| Compound | Space group | Case | Theory | Result | experimental value |
|---|---|---|---|---|---|
| NbS2Se2W | P3m1, trigonal | - | PBE+D3(BJ) | density of states within about 0.4 eV of the Fermi level 0.385 states/eV per atom | - |
| Se2Ta | P63/mmc, hexagonal | atomically thin sheet, 3 layers | LDA | density of states within about 0.2 eV of the Fermi level 0.786 states/eV per atom | - |
| As2In3N | Imm2, orthorhombic | (100)-oriented surface, 8.0 Å film | WC | electron affinity 4.26 eV | - |
| In3As2Sb | I-4m2 | (100) surface, 6.6 Å film | GGA-PBEsol | surface energy 0.54 J/m² | - |
| OsPt4 | R-3m, rhombohedral | (10-11)-oriented surface, 4.8 Å film | LDA | density of states within about 0.2 eV of the Fermi level 1.278 states/eV per atom | - |
| ordered SnSe0.75S1.25 | Cm, monoclinic | - | LDA | theoretical band gap 0.75 eV | SnSe0.75S1.25 (alloy, P-3m1): optical gap 1.71 eV (300 K, piezoreflectance) |
| δ′-NTi2 | - | - | SevenNet-0 (machine-learned potential) | energy of formation -1.37 eV per atom | NTi2 (P42/mnm): formation enthalpy -397.4 kJ/mol (handbook value quoted as experimental) |
| ordered Cd0.5Zn0.5S0.5Se0.5 | P3m1, trigonal | neutral point defect Cd_{i}, under +1% of biaxial strain in the (0001) plane (on the ordered crystal's own axes), 36-atom cell | PBE+D3 | theoretical widest gap near the Fermi level 0.638 eV; theoretical gap between filled and empty levels 0.479 eV | Cd0.5Zn0.5S0.5Se0.5 (wurtzite, P63mc): band gap 2.43 eV (film, 300 K, optical transmission) |